Computed values

r²SCAN+D3(BJ) predicts that MoSeS in P-3m1, No. 164 (under uniaxial strain of -1% in the [11-20] direction) has a V/N of 19.0 A^3/atom.

PET-MAD-S 1.6 (machine-learned potential) gives Si2GeO6 in C222, No. 21 (-2% (010) biaxial strain) a V/N of 14.3 A^3/atom.

MACE-MPA-0 (machine-learned potential) gives Ca2TiSnO6 in P4/mmm, No. 123 a V/N of 12.6 A^3/atom.

AM05 predicts that VCoSi in F-43m, No. 216 (under uniaxial strain of +1% in the [001] direction) has a V/N of 12.9 A^3/atom. When unstrained VCoSi (Pnma) is measured, the volume is 12.23 Å³/atom (293 K, diffraction).

DFT-r2SCAN predicts that ordered Sn0.5Ge0.5 in Cm, No. 8 has a V/N of 29.0 A^3/atom.

PET-MAD-S 1.6 (machine-learned potential) gives Ti2InC MAX phase (under uniaxial strain of +2.25% in the [11-20] direction) a V/N of 15.2 A^3/atom.

AM05 predicts that NaBaF3 in Pm-3m, No. 221 has a V/N of 15.1 A^3/atom.

rigid-ion Morse (force field) gives ordered BaZr0.5Ti0.5O3 in P4/mmm, No. 123 (under uniaxial strain of +4.5% in the [001] direction) (remark: doubtful) a V/N of 14.2 A^3/atom.

DFT-PBEsol predicts that ordered In0.75Ga0.25Sb in Amm2, No. 38 has a V/N of 33.1 A^3/atom.

PET-OMat-S (machine-learned potential) predicts that IrNi3Si4 in R3 has a V/N of 12.0 A^3/atom.

PBE+U gives SrCa3Mn2O8 in P4mm a V/N of 12.2 A^3/atom.

DFT-PBE gives TiSiO4 in F-43m a V/N of 21.0 A^3/atom.

DFT-PBE gives NbWCN in Pmma, No. 51 (-3% (001) biaxial strain) a V/N of 10.1 A^3/atom.

DFT-PBE predicts that TaO2Cl in P4/mmm, No. 123 has a V/N of 18.9 A^3/atom.

DFT-PBEsol predicts that Cd2ZnTe3 in Cmc2_1, No. 36 (+2% (010) biaxial strain) has a V/N of 32.7 A^3/atom.

rev-vdW-DF2 gives Zn3HgTe4 in R3m a V/N of 30.6 A^3/atom.

GFN1-xTB (tight binding) gives TiO2(B) (under uniaxial strain of -1.5% in the [010] direction) a V/N of 10.5 A^3/atom. In experiments on unstrained TiO2 (P42/mnm), the volume is 10.39 Å³/atom (diffraction).

DFT-r2SCAN gives Ta5TiC6 in C2/m, No. 12 (-1.5% (001) biaxial strain) a V/N of 10.8 A^3/atom.

revPBE predicts that LuCuNCl in P3m1, No. 156 has a V/N of 18.4 A^3/atom.

PET-OMat-S (machine-learned potential) gives Hf4CP4 in I4/mmm, No. 139 (-1.2% (001) biaxial strain) a V/N of 23.5 A^3/atom.

DFT-PBEsol predicts that YSc4In2N7 in R3m, No. 160 (-1% (11-20) biaxial strain) has a V/N of 11.8 A^3/atom.

WC predicts that TiCoNi2Si4 in Pm, No. 6 has a V/N of 12.6 A^3/atom.

DFT-PBE gives ordered Sn0.25Ge0.625Si0.125 in Pm, No. 6 (under uniaxial strain of +3% in the [100] direction) a V/N of 26.9 A^3/atom.

DFT-PBEsol predicts that MnCoNi6 in P4/mmm, No. 123 has a V/N of 10.6 A^3/atom.

DFT-r2SCAN gives ordered HfSnS3.5Te0.5 in Cm, No. 8 (external pressure of 2 GPa) a V/N of 23.7 A^3/atom.

DFT-PBE gives β′-MgAg a V/N of 18.5 A^3/atom. When it is measured, the volume is 17.64 Å³/atom (diffraction).

PET-OMAD-S (machine-learned potential) gives Ba2TiVS6 in P-3m1, No. 164 a V/N of 21.3 A^3/atom.

MACE-MPA-0 (machine-learned potential) predicts that Ca2TiGeO6 in R3, No. 146 has a V/N of 12.2 A^3/atom.

DFT (LDA) predicts that ZnTiAg2 in Fm-3m, No. 225 has a V/N of 15.2 A^3/atom.

DFT-PBE gives AuLi5Cl6 in R3, No. 146 a V/N of 21.9 A^3/atom.

rev-vdW-DF2 gives InGaSSe in R3m a V/N of 25.6 A^3/atom.

PBE+D3(BJ) gives ordered VW0.5Mo0.5S4 in Pmm2, No. 25 (-0.8% (010) biaxial strain) a V/N of 16.6 A^3/atom.